Calculated properties

At the r2SCAN meta-GGA level, Al2 As5 B2 In4 Sb3 (C2, No. 5) shows a density of 5.284 g/cm^3, an average nearest-neighbor distance of 2.380 angstrom, a unit cell dimension a of 8.163 angstrom, a cell parameter along the b axis of 11.93 angstrom, a c-axis lattice parameter of 8.228 angstrom and a conventional unit cell angle β of 90.18 degrees.

At the DFT (PBE) level, ordered Al1.5Ga0.5S3 (R3, No. 146) shows a compression modulus of 93 GPa.

At the DFT (PBEsol) level, a 2D sheet of Mo1 S2 Se2 Ta1 (strained +2% along both in-plane axes) shows a work function Φ of 5.7 eV.

According to DFT (PBE), Al2 Ni1 Ti1 (P3m1, No. 156) has a lowest optical-branch frequency at the BZ center (negative for an imaginary mode) of 95.22 cm-1.

According to PBE+D3(BJ), ordered In0.5Ga0.5As0.5Sb0.5 (R3m, No. 160) ((0001) plane strained biaxially by +1.5%) has an electronic DOS in a window of about ±0.2 eV centered on the Fermi energy of 0.092 states/eV per atom.

According to MACE-MPA-0 (machine-learned potential), Hf2 Ni1 Pt1 Sn2 (R3m, No. 160) (remark: without LO-TO splitting) has a maximum zone-center phonon frequency (no LO-TO splitting) of 215 cm-1.

At the rVV10 level, hexagonal GeSb4Te7 (P-3m1, No. 164) ((0001) plane strained biaxially by -2.4%) (remark: without LO-TO splitting) shows a maximum zone-center phonon frequency (no LO-TO splitting) of 167 cm-1.

According to GW (G0W0@PBE), La2 Mg1 O4 (I4/mmm, No. 139) has a calculated E_g^dir of 4.160 eV.

According to DFT (PBEsol), ordered Sc0.5In0.5N (R-3m, No. 166) (-1.5% uniaxial deformation along [0001]) has a strain energy of 2.651 meV/atom and a uniaxial stress (tension positive) of -4.739 GPa.

At the PET-OMat-S (machine-learned potential) level, ordered PdVGe0.5Si1.5 (Pm, No. 6) (remark: without LO-TO splitting) shows a maximum zone-center phonon frequency (no LO-TO splitting) of 396 cm-1.

At the DFT (PBE) level, Al2 Co1 Cu1 (Cmme, No. 67) ((001) plane strained biaxially by +1.5%) shows a longest Co bond length in the first coordination shell of 3.099 angstrom.

According to DFT-LDA, La2 O6 Ti1 Zn1 (R-3, No. 148) (remark: doubtful) has an electron effective mass m* of 1.78 m_e.

According to PET-MAD-S 1.6+D3(BJ) (machine-learned potential), ordered WS1.25Se0.75 (P3m1, No. 156) ((0001) plane strained biaxially by -1.5%) has a strain energy of 7.753 meV/atom and a mean in-plane stress (negative in compression) of -4.423 GPa.

According to optB88-vdW, ordered Cu3Al0.5Ga0.5 (Pmm2, No. 25) has a calculated electronic band gap of 0.0 eV.

At the r²SCAN+rVV10 level, CaCdSi2O6 (C2/c) shows a calculated E_g^dir of 4.560 eV.

At the DFT (PBE) level, MgZnSi2N4 (Pc) shows a volume of 11 Å3/atom.

According to rigid-ion Morse (force field), ordered Mg0.5Zn0.5O (R-3m, No. 166) (+1.2% uniaxial deformation along [0001]) has a strain energy of 1.177 meV/atom and a uniaxial stress (tension positive) of 3.409 GPa.

According to AM05, Al1 La2 O6 Sc1 (P4/mmm, No. 123) (under an applied pressure of 6 GPa) has a calculated electronic band gap of 2.9 eV.

At the DFT (PBE) level, O9 Ru2 Sn1 Sr3 (Cmmm, No. 65) shows an electronic DOS in a window of about ±0.4 eV centered on the Fermi energy of 0.309 states/eV per atom, a spin polarization near the Fermi level of -22.79 % and a largest atomic spin magnetic moment of 1.430 μ_B.

According to B3LYP, ordered Na0.5Li0.5Cl (P4/mmm, No. 123) has a calculated electronic band gap of 7.2 eV.

At the r2SCAN meta-GGA level, Fe1 Mg3 O8 Si2 (Pmc2_1, No. 26) (+0.75% uniaxial deformation along [010]) shows a volume of 10 Å3/atom.

According to HSE06@PBE, orthorhombic MgGeN2 (Pna2_1, No. 33) ((001) plane strained biaxially by +1.5%) has a calculated electronic band gap of 3.8 eV. When MgGeN2 (Pna21) is measured, the band gap is 4.28 eV (film, optical transmittance).

According to PBE+D3(BJ), Ag1 Br4 Sb1 (P3m1, No. 156) has a formation energy per atom of -0.5 eV atom⁻¹.

At the PET-OMAD-S+D3(BJ) (machine-learned potential) level, Cu1 La1 O1 S1 (P4/nmm, No. 129) (remark: without LO-TO splitting) shows a maximum zone-center phonon frequency (no LO-TO splitting) of 408 cm-1.